Simulation summary

Formula & Symmetry & System & Functional & Remark & Result & observed \\
\hline
cubic potassium metatantalate & - & - & PET-OMAD-S+D3(BJ) (machine-learned potential) & - & VRH shear modulus G 124.6 GPa; Hill-averaged Young's modulus 309.5 GPa; Poisson's ratio νH in the Hill approximation 0.242; aggregate compressional wave velocity VP 7.162 km/s; aggregate shear-wave velocity VS 4.176 km/s; elastic-constant Debye temperature TD 594.8 K & shear modulus = 124 GPa, Young's modulus = 316 GPa, Poisson's ratio = 0.27, Debye temperature = 594 K (cubic perovskite, from elastic constants) \\
Zn2SSe & P63mc & +3% biaxial strain in the (0001) plane & Stillinger-Weber (force field) & - & V/N 22.2 A^3/atom & - \\
Y₅Ni₂Bi & I4/mcm & - & DFT-PBEsol & - & ΔHf -0.48 eV atom⁻¹ & - \\
In₆As₅N & P31m & biaxial ε∥ = -2.4%, (0001) plane & DFT (r2SCAN) & - & (0001) out-of-plane strain 1.401 % & - \\
Y3Sc4GaN8 & Pmmm & -1% uniaxial strain along [100] & HSE06+D3(BJ)-ATM & - & calculated energy band gap 1.13 eV & - \\
silicon(IV) oxide & P4₂/mnm & lattice parameters set to GeO₂ values & DFT-PBEsol & - & softest optical mode frequency at q = 0 (negative if unstable) 217.8 1/cm; relative permittivity εr (electronic contribution, averaged over directions) 3.921; isotropically averaged refractive index n(λ → ∞) 1.980; extraordinary minus ordinary refractive index 0.063 & unstrained SiO2 (quartz): refractive index = 1.544 (at 589 nm, uniaxial crystal); unstrained SiO2 (quartz, P3121): size of the birefringence = 0.009 (amethyst quartz); unstrained SiO2 (α-quartz, P3121): electronic permittivity = 2.4 \\
PbSnP₂ & P3m1 & - & GW (G0W0 from PBE) & - & calculated Eg (direct) 1.328 eV & - \\
Pb₂SnHgTe₄ & P4/mmm & biaxial ε∥ = +4.5%, (110) plane & DFT-PBEsol & - & (110) out-of-plane strain -1.437 % & - \\
Ba2TiSnO6 & Fm-3m & +2.4% biaxial strain in the (001) plane & PET-OMat-S (machine-learned potential) & without LO-TO splitting & maximum zone-center phonon frequency (no LO-TO splitting) 687 1/cm & - \\
Al₂NP & R3m & - & DFT-PBEsol & without LO-TO splitting & maximum zone-center phonon frequency (no LO-TO splitting) 639 1/cm & - \\
VNbO₄ & I4̄m2 & - & AM05 & - & magnetic moment 0.31 μ_B/atom & - \\
ScInN₂ & R3̄m & P = 2 GPa & PET-MAD-S 1.6+D3(BJ) (machine-learned potential) & without LO-TO splitting & maximum zone-center phonon frequency (no LO-TO splitting) 625 1/cm & - \\
KAu₃S₂ & C2/m & biaxial ε∥ = -2.25%, (001) plane & DFT-PBE & - & V/N 27.2 A^3/atom & - \\
Hf₂TiVO₈ & C2/m & biaxial ε∥ = -2.4%, (001) plane & DFT (r2SCAN) & - & magnetic moment 0.08 μ_B/atom & - \\
Ba₃SrTa₂O₉ & P6₃/mmc & - & DFT (r2SCAN) & - & cell parameter a 6.027 Å; c-axis lattice parameter 15.92 Å; density ρ 6.667 g/cm^3; mean nearest-neighbor separation 2.165 Å; shortest Ba nearest-neighbour distance 2.771 Å; longest Ba–X distance (X = first-shell neighbor) 3.035 Å & a = 6.079, c = 15.32 Å (diffraction) \\
W2TeO9 & Cmmm & +3% shear strain between [001] and [010] & DFT-PBE & - & mean nearest-neighbor separation 1.917 Å; shortest W nearest-neighbour distance 1.915 Å; longest W–X distance (X = first-shell neighbor) 1.920 Å & - \\
Zn₆S₅Te & P3m1 & - & PET-OMat-S (machine-learned potential) & - & bulk modulus K 59 GPa & - \\
Pb₂TiNbO₆ & P4/mmm & uniaxial strain ∥ [110]: -4.5% & PW91 & - & N(E) within ~0.2 eV of EF 0.246 states/eV per atom; uniaxial stress (tension positive) -8.523 GPa & - \\
AuAlZr2O6 & Pmm2 & - & SevenNet-0 (machine-learned potential) & - & VRH shear modulus G 15.59 GPa; Hill-averaged Young's modulus 44.32 GPa; Poisson's ratio νH in the Hill approximation 0.422; aggregate compressional wave velocity VP 4.567 km/s; aggregate shear-wave velocity VS 1.681 km/s; elastic-constant Debye temperature TD 229.8 K & - \\
Nb2CSn MAX phase & P63/mmc & - & SevenNet-0 (machine-learned potential) & - & V/N 16.1 A^3/atom & - \\
cubic PbHfO3 & Pm-3m & - & DFT-PBEsol & - & V/N 13.9 A^3/atom & PbHfO3 (Pbam): volume = 14.12 Å³/atom (diffraction) \\
Mn2CoNiGe2 & P-6m2 & -1% biaxial strain in the (0001) plane & DFT-PBEsol & - & (0001) out-of-plane strain 0.626 % & - \\
MgAg₆Cl₈ & Fm3̄m & biaxial ε∥ = -0.8%, (110) plane & PBE0@PBE & - & calculated energy band gap 3.37 eV & - \\
HfSSe & - & sheet & hybrid DFT (HSE06) & - & calculated Eg (direct) 1.699 eV & - \\